MoWTaHf (Pmmm), on the lattice of TiTaWMo by LDA -> mean density of states in a window of roughly ±0.2 eV centred on E$_F$ 1.111 states/eV per atom, avg. Fermi velocity v$_F$ 5.501 10⁵ m/s
GaTa$_2$C MAX phase, +2.4% biaxial strain in the (0001) plane, other dimensions held by r2SCAN -> mean density of states in a window of roughly ±0.2 eV centred on E$_F$ 0.404 states/eV per atom, energy relative to the unstrained structure 22.28 meV atom⁻¹, mean in-plane stress (negative in compression) 9.741 GPa
Co$_2$MnGe (Fm-3m), -4.5% biaxial strain in the (001) plane by LDA -> mean density of states in a window of roughly ±0.2 eV centred on E$_F$ 0.730 states/eV per atom, avg. Fermi velocity v$_F$ 2.674 10⁵ m/s, spin polarization P close to the Fermi level 11.15 %, maximum spin magnetic moment on a single atom 2.751 Bohr magnetons [measured: unstrained Co2MnGe (L21, Fm-3m): ordered moment = 3.6 μB (for Mn)]
VHfCSi (Pmn2$_1$), on the lattice of HfTiCSi by HSE12s -> mean density of states in a window of roughly ±0.2 eV centred on E$_F$ 0.524 states/eV per atom
Zn$_2$Ca$_3$Sr (P4mm) by OFR2 -> mean density of states in a window of roughly ±0.2 eV centred on E$_F$ 0.810 states/eV per atom
PtMn$_3$ (Pm-3m), +3% biaxial strain in the (110) plane by AM05 -> mean density of states in a window of roughly ±0.2 eV centred on E$_F$ 1.339 states/eV per atom, avg. Fermi velocity v$_F$ 3.226 10⁵ m/s, spin polarization P close to the Fermi level 15.54 %, maximum spin magnetic moment on a single atom 0.651 Bohr magnetons, energy relative to the unstrained structure 40.33 meV atom⁻¹, mean in-plane stress (negative in compression) 17.58 GPa [measured: PtMn3 (Pm-3m): ordered moment = 3 μB (for Mn, give or take 0.3, at 77 K, by neutron diffraction, on a powder)]
InCu$_5$ (P-6m2) by PBEsol -> mean density of states in a window of roughly ±0.2 eV centred on E$_F$ 0.274 states/eV per atom, direction-averaged Drude plasma frequency 7.172 eV, unscreened plasma energy in the basal plane 7.025 eV, c-axis Drude plasma frequency 7.457 eV, direction-averaged ρλ 9.583 10⁻¹⁶ Ω m², resistivity–mean free path product in the basal plane 9.479 10⁻¹⁶ Ω m²
CrNi2Ag (P4/mmm) by r2SCAN+SOC -> mean density of states in a window of roughly ±0.2 eV centred on E$_F$ 0.850 states/eV per atom, avg. Fermi velocity v$_F$ 3.334 10⁵ m/s
Au$_5$SiP (P4/mmm) by HSE06 -> mean density of states in a window of roughly ±0.2 eV centred on E$_F$ 0.234 states/eV per atom
B11 AuTi (P4/nmm), +2.4% uniaxial strain along [001] by rev-vdW-DF2 -> mean density of states in a window of roughly ±0.2 eV centred on E$_F$ 0.527 states/eV per atom, avg. Fermi velocity v$_F$ 4.324 10⁵ m/s, energy relative to the unstrained structure 3.400 meV atom⁻¹, stress along the uniaxial loading direction (positive for tension) 2.489 GPa
LaAu4Sb (F-43m) by HSE06 (remark: doubtful: the average over energy may be far from the value at the Fermi level itself, and can even change the other way) -> mean density of states in a window of roughly ±0.2 eV centred on E$_F$ 0.211 states/eV per atom
TiCuAg (I4mm) by r2SCAN+SOC -> mean density of states in a window of roughly ±0.2 eV centred on E$_F$ 0.397 states/eV per atom, maximum spin magnetic moment on a single atom 0.491 Bohr magnetons, maximum absolute local orbital moment 0.003 Bohr magnetons
InAg$_2$Ti (Fm-3m) by WC -> mean density of states in a window of roughly ±0.2 eV centred on E$_F$ 0.592 states/eV per atom, avg. Fermi velocity v$_F$ 3.783 10⁵ m/s
Ti$_2$Hf$_2$C (P-3m1), on the lattice of Hf2Ti2O by LAK -> mean density of states in a window of roughly ±0.2 eV centred on E$_F$ 0.632 states/eV per atom
GaRu$_3$NbTi (Amm2), +1.5% uniaxial strain along [001] by vdW-DF2 -> mean density of states in a window of roughly ±0.2 eV centred on E$_F$ 0.238 states/eV per atom, energy relative to the unstrained structure 1.946 meV atom⁻¹, stress along the uniaxial loading direction (positive for tension) 2.922 GPa
GaMn$_2$Y$_2$ (Cmmm) by LDA -> mean density of states in a window of roughly ±0.2 eV centred on E$_F$ 0.875 states/eV per atom